Simulation summary

[MACE-MPA-0+D3(BJ) (machine-learned potential)] ScInN2 in P3m1: shear modulus (Hill average) = 42.86 GPa, Young's modulus (Hill average) = 114.5 GPa, elastic constant C11 = 193.6 GPa, elastic constant C12 = 106.3 GPa, elastic constant C13 = 82.03 GPa, elastic constant C33 = 144.0 GPa
[Stillinger-Weber (force field)] Zn4Cd4S6TeSe in #42: shear modulus (Hill average) = 32.23 GPa, Young's modulus (Hill average) = 83.72 GPa, highest zone-centre vibration of the computed cell = 437.1 cm⁻¹, energy of mixing from Cd2Zn2S3Se and Cd2Zn2S3Te in the Pmm2 structure = 3.938 meV/atom
[GFN1-xTB (tight binding)] SnSi3 in #42: shear modulus (Hill average) = 26.01 GPa, Young's modulus (Hill average) = 70.03 GPa, Poisson's ratio (Hill average) = 0.346, longitudinal speed of sound in a polycrystal = 5.781 km/s, transverse speed of sound in a polycrystal = 2.803 km/s, elastic Debye temperature = 318.8 K
[PET-OMat-S (machine-learned potential)] VNbGa2Pb4O12 in #139: shear modulus (Hill average) = 74.47 GPa, Young's modulus (Hill average) = 192.1 GPa, highest zone-centre vibration of the computed cell = 869.7 cm⁻¹
[PET-OMat-S+D3(BJ) (machine-learned potential)] As4P3I3 in #8: shear modulus (Hill average) = 14.49 GPa, Young's modulus (Hill average) = 37.22 GPa, Poisson's ratio (Hill average) = 0.284
[PET-MAD-S 1.6+D3(BJ) (machine-learned potential)] MoW2S5Se in #8: shear modulus (Hill average) = 39.06 GPa, Young's modulus (Hill average) = 95.57 GPa
[PET-OMat-S+D3(BJ) (machine-learned potential)] HgCd2Cl6 in #12: shear modulus (Hill average) = 8.28 GPa, Young's modulus (Hill average) = 21.89 GPa
[PET-OMat-S (machine-learned potential)] CdHgScNa in #99: shear modulus (Hill average) = 13.25 GPa, Young's modulus (Hill average) = 34.51 GPa, elastic constant C11 = 40.79 GPa, elastic constant C12 = 28.49 GPa, elastic constant C13 = 25.28 GPa, elastic constant C33 = 29.75 GPa
[PBEsol] Ba2HF3 in R3m: shear modulus (Hill average) = 24.55 GPa, Young's modulus (Hill average) = 63.77 GPa, elastic constant C11 = 86.45 GPa, elastic constant C12 = 36.65 GPa, elastic constant C13 = 35.68 GPa
[MACE-MPA-0 (machine-learned potential)] Na2Pt4Se3S3 in Cm: shear modulus (Hill average) = 10.45 GPa, Young's modulus (Hill average) = 28.36 GPa, highest zone-centre vibration of the computed cell = 315.1 cm⁻¹
[GFN1-xTB (tight binding)] GaAl5As3P3 in Pmm2: shear modulus (Hill average) = 33.41 GPa, Young's modulus (Hill average) = 86.19 GPa, highest zone-centre vibration of the computed cell = 412.6 cm⁻¹, energy of mixing from GaAl5As6 and GaAl5P6 in the Pmm2 structure = -27.28 meV/atom, Poisson's ratio (Hill average) = 0.290, Vickers hardness (empirical estimate) = 5.045 GPa
[PBEsol] PtPdS2 in #98: shear modulus (Hill average) = 26.45 GPa, Young's modulus (Hill average) = 74.33 GPa, highest zone-centre vibration of the computed cell = 448.1 cm⁻¹, energy of mixing from PtS and PdS in the P42/mmc structure = -0.812 meV/atom, Poisson's ratio (Hill average) = 0.405
[PET-OMat-S (machine-learned potential)] Pd3IrPt2Ge3 in Pm: shear modulus (Hill average) = 42.78 GPa, Young's modulus (Hill average) = 118.4 GPa, highest zone-centre vibration of the computed cell = 249.3 cm⁻¹, energy of mixing from PdPtGe and PdIrGe in the Pm structure = 8.103 meV/atom, Poisson's ratio (Hill average) = 0.384, longitudinal speed of sound in a polycrystal = 4.141 km/s
[PET-MAD-S 1.6 (machine-learned potential)] SnSi2CGe2 in Cm: shear modulus (Hill average) = 52.31 GPa, Young's modulus (Hill average) = 131.9 GPa, Poisson's ratio (Hill average) = 0.261, Vickers hardness (empirical estimate) = 7.898 GPa, longitudinal speed of sound in a polycrystal = 5.742 km/s, transverse speed of sound in a polycrystal = 3.264 km/s
[MACE-MPA-0 (machine-learned potential)] Mg2SnSiN4 in I-4: shear modulus (Hill average) = 73.66 GPa, Young's modulus (Hill average) = 188.0 GPa, elastic constant C11 = 195.4 GPa, elastic constant C12 = 101.8 GPa, elastic constant C13 = 117.1 GPa, elastic constant C33 = 196.2 GPa
[PET-OMat-S+D3(BJ) (machine-learned potential)] Hg4TeS3 in #215: shear modulus (Hill average) = 13.43 GPa, Young's modulus (Hill average) = 36.95 GPa, highest zone-centre vibration of the computed cell = 243.6 cm⁻¹, energy of mixing from HgTe and HgS in the F-43m structure = 18.92 meV/atom, Poisson's ratio (Hill average) = 0.376, longitudinal speed of sound in a polycrystal = 2.987 km/s
[PET-OMat-S (machine-learned potential)] Ge: shear modulus (Hill average) = 41.73 GPa, Young's modulus (Hill average) = 100.1 GPa, elastic constant C11 = 95.86 GPa, elastic constant C12 = 35.36 GPa, elastic constant C44 = 51.77 GPa, Poisson's ratio (Hill average) = 0.200 [measured: shear modulus = 54.8 GPa, Young's modulus = 132 GPa, C11 = 129 GPa (diamond), C12 = 47.9 GPa (diamond, single crystal), C44 = 67.1 GPa (at room temperature, by ultrasonic waves, on a single crystal), Poisson's ratio = 0.207 (isotropic average of measured elastic constants)]
[PBE] InGa2Sb3 in Cm (remark: doubtful: it relaxed to a cell whose proportions differ from the given one's by over 8%): shear modulus (Hill average) = 24.43 GPa, Young's modulus (Hill average) = 61.34 GPa, Poisson's ratio (Hill average) = 0.255, Vickers hardness (empirical estimate) = 3.689 GPa, longitudinal speed of sound in a polycrystal = 3.730 km/s, transverse speed of sound in a polycrystal = 2.138 km/s
[PBE] Hg3CdSe4 in #215: shear modulus (Hill average) = 13.94 GPa, Young's modulus (Hill average) = 37.75 GPa, energy of mixing from HgSe and CdSe in the F-43m structure = 3.287 meV/atom, Poisson's ratio (Hill average) = 0.354, longitudinal speed of sound in a polycrystal = 2.970 km/s, transverse speed of sound in a polycrystal = 1.412 km/s
[SevenNet-l3i5 (machine-learned potential)] Y5Gd in #38: shear modulus (Hill average) = 13.86 GPa, Young's modulus (Hill average) = 37.20 GPa, Poisson's ratio (Hill average) = 0.342, longitudinal speed of sound in a polycrystal = 3.376 km/s, transverse speed of sound in a polycrystal = 1.656 km/s, elastic Debye temperature = 172.7 K
[PET-OMAD-S (machine-learned potential)] Hf3CN2 in #139: shear modulus (Hill average) = 167.4 GPa, Young's modulus (Hill average) = 411.0 GPa, elastic constant C11 = 466.7 GPa, elastic constant C12 = 193.0 GPa, elastic constant C13 = 101.1 GPa, elastic constant C33 = 540.9 GPa
[PET-OMat-S (machine-learned potential)] WSi3C4 in #215: shear modulus (Hill average) = 99.29 GPa, Young's modulus (Hill average) = 255.5 GPa, highest zone-centre vibration of the computed cell = 794.6 cm⁻¹, energy of mixing from SiC and WC in the F-43m structure = 274.4 meV/atom, Poisson's ratio (Hill average) = 0.287, longitudinal speed of sound in a polycrystal = 7.570 km/s
[MACE-MPA-0 (machine-learned potential)] CrVB4 in #71: shear modulus (Hill average) = 219.2 GPa, Young's modulus (Hill average) = 517.2 GPa, highest zone-centre vibration of the computed cell = 925.5 cm⁻¹, energy of mixing from VB2 and CrB2 in the P6/mmm structure = 14.01 meV/atom, Poisson's ratio (Hill average) = 0.180, longitudinal speed of sound in a polycrystal = 10.28 km/s
[MACE-MPA-0 (machine-learned potential)] Ru3AlZr2 in #164: shear modulus (Hill average) = 100.8 GPa, Young's modulus (Hill average) = 258.6 GPa, highest zone-centre vibration of the computed cell = 270.6 cm⁻¹, energy of mixing from ZrRu and AlRu in the Pm-3m structure = -36.43 meV/atom, Poisson's ratio (Hill average) = 0.283, longitudinal speed of sound in a polycrystal = 6.170 km/s
[PET-MAD-S 1.6 (machine-learned potential)] InAl3Mg4 in #166: shear modulus (Hill average) = 27.87 GPa, Young's modulus (Hill average) = 70.82 GPa, elastic constant C11 = 81.61 GPa, elastic constant C12 = 33.20 GPa, elastic constant C13 = 33.21 GPa, elastic constant C33 = 103.4 GPa
[PET-OMAD-S (machine-learned potential)] W3GeSi5 in #8: shear modulus (Hill average) = 163.4 GPa, Young's modulus (Hill average) = 389.2 GPa
[SevenNet-0+D3(BJ) (machine-learned potential)] SnGa2Cd3O8 in #8: shear modulus (Hill average) = 27.85 GPa, Young's modulus (Hill average) = 78.39 GPa, Poisson's ratio (Hill average) = 0.407
[PET-MAD-S 1.6 (machine-learned potential)] Zr3Hf2N5 in #166: shear modulus (Hill average) = 131.7 GPa, Young's modulus (Hill average) = 327.3 GPa, elastic constant C11 = 377.3 GPa, elastic constant C12 = 111.1 GPa, elastic constant C13 = 147.6 GPa, elastic constant C33 = 339.5 GPa
[SevenNet-0 (machine-learned potential)] CoCuAl2 in P4/mmm: shear modulus (Hill average) = 35.03 GPa, Young's modulus (Hill average) = 96.24 GPa, elastic constant C11 = 169.6 GPa, elastic constant C12 = 114.4 GPa, elastic constant C13 = 111.1 GPa, elastic constant C33 = 139.7 GPa
[LDA] Cd2SeS in P-4m2: shear modulus (Hill average) = 17.27 GPa, Young's modulus (Hill average) = 47.28 GPa, energy of mixing from CdS and CdSe in the F-43m structure = 5.090 meV/atom
[MACE-MPA-0 (machine-learned potential)] Ge3SnSi2N8 in Pm: shear modulus (Hill average) = 66.93 GPa, Young's modulus (Hill average) = 174.5 GPa, highest zone-centre vibration of the computed cell = 868.5 cm⁻¹, energy of mixing from Ge3Si3N8 and Ge3Sn3N8 in the Pm structure = 35.33 meV/atom
[PET-MAD-S 1.6 (machine-learned potential)] Ti2HfN3 in #139: shear modulus (Hill average) = 146.8 GPa, Young's modulus (Hill average) = 365.5 GPa, elastic constant C11 = 443.1 GPa, elastic constant C12 = 206.8 GPa, elastic constant C13 = 96.45 GPa, elastic constant C33 = 472.2 GPa